crystal & space group & functional & atomic volume [Å³/atom] & experiment \\
\hline
tetragonal Ta2NbMo2Rh & I4/mmm & DFT (PBEsol) & 16.1 & - \\
tetragonal TaSn2 & I4/mcm & r2SCAN+SOC & 22.3 & TaSn2 (Fddd): volume = 22.04 Å³/atom (diffraction) \\